Calculated properties

According to r2SCAN meta-GGA, Ga₉Ru₃Y₂ (space group Cmcm) has a maximum zone-center phonon frequency without the nonanalytic correction of 244 1/cm, a frequency of the lowest-lying optical mode of 70 1/cm and a frequency of Y vibrating in phase with its periodic images of 144.8 1/cm.

At the r2SCAN with independent particles and HSE06's gap, at long wavelengths level, dolomite-type barium titanium borate shows an independent-particle birefringence Δn in the long-wavelength limit of 0.113 and a static refractive index in the independent-particle approximation of 1.88.

According to r2SCAN meta-GGA, CuYBaSe₃ (space group Cmcm) has a density of 5.62 g/cm³, a decomposition energy ΔEd (compound minus competing phases) of -60 meV/atom and an atomisation energy per atom of 4.79 eV atom⁻¹.

According to r2SCAN meta-GGA, Y₃Si₆N₁₁ (space group P4bm) has a formation energy from the elements of -1.53 eV atom⁻¹.

According to GGA-PBEsol, the (112) surface plane of CuYSb₂ (space group P4/nmm) has an E_surf of 0.84 J m⁻².

At the Boltzmann equation in PET-MAD, on a structure that the potential relaxed and DFT didn't level, InZn₂AgPo₄ (space group I4̄2m) (temperature: 300) (remark: without scattering by electrons) shows a mean lattice thermal conductivity κL at room temperature (BTE, machine learning potential) of 4.15 W m-1 K-1, a highest principal lattice thermal conductivity at room temperature from the Peierls–Boltzmann equation with a machine-learned force field of 4.24 W m-1 K-1, a lattice thermal conductivity along the least conductive direction at room temperature (BTE, machine-learned potential) of 3.97 W m-1 K-1, a max/min LTC anisotropy at room temperature (MLIP-BTE) of 1.07, a mean phonon thermal conductivity κph at room temperature for isotopically pure material (Boltzmann transport, machine-learned force field) of 4.17 W m-1 K-1 and an aa component of the lattice thermal conductivity tensor at room temperature (phonon Boltzmann equation, ML interatomic potential) of 4.24 W m-1 K-1.

According to r2SCAN meta-GGA, K3Pt4Pb4 (space group I-43m) has a compression modulus of 59 GPa.

At the r2SCAN+rVV10 level, the (301̄) surface plane of Zn₂CdMg₂Te₅ (space group C2) shows an E_surf of 0.43 J m⁻².

According to r2SCAN meta-GGA, Zn₈Sr₃ (space group Immm) has a rigidity modulus of 19 GPa and a tensile modulus of 51 GPa.

According to Boltzmann equation in r2SCAN+rVV10, CdHgTeSe (space group R3m) has a fraction of the phonon thermal conductivity carried by interband tunneling at room temperature (r2SCAN BTE) of 8.32 % and a mean relative phonon linewidth at room temperature (BTE, r2SCAN) of 7.67 %.

At the r2SCAN+rVV10 level, Ba4HfAs4 (space group P42/nmc) shows a theoretical band gap of 1.03 eV.

According to self-consistent phonons (a learned potential corrected by r2SCAN+U, on DFT's structure as the potential relaxed it when warm), VMnCuO₄ (space group Cmcm) (temperature: 300) has a lowest static phonon frequency in the supercell at room temperature (SCPH, potential corrected to r2SCAN+U) of 40 1/cm, a static frequency of the softest cell-doubling phonon at room temperature (SCPH, r2SCAN+U-corrected potential) of 47 1/cm, a lowest zone-center optical mode's static frequency at room temperature from SCPH with an MLIP corrected to r2SCAN+U of 51 1/cm, a degree of anharmonicity σ at room temperature with zero-point vibrations, from SCPH using a potential corrected to r2SCAN+U of 0.26, a volume per atom at room temperature from SCPH with an r2SCAN+U-corrected potential of 11.77 Å³/atom and a SCPH vibrational Helmholtz free energy at room temperature (r2SCAN+U-corrected ML potential) of 28.3 meV/atom. When it is measured, the volume is 11.67 Å³/atom (293 K, diffraction).

At the r2SCAN meta-GGA level, the (100) surface plane of V-phase Ni₄Nb₄Si₇ (no spin) shows an E_surf of 1.96 J m⁻².

According to linear response in r2SCAN, La3RhSe2 (space group C2/m) (spin-orbit: if heavy) has an EPC constant λ of 0.44.

According to r2SCAN+rVV10, orthorhombic tungsten hexafluoride has a compression modulus of 15 GPa.

According to Boltzmann equation in r2SCAN, Hg₂GeSiAs₄ (space group I4̄) has a fraction of the phonon thermal conductivity carried by interband tunneling at room temperature (r2SCAN BTE) of 6.87 % and a mean relative phonon linewidth at room temperature (BTE, r2SCAN) of 2.73 %.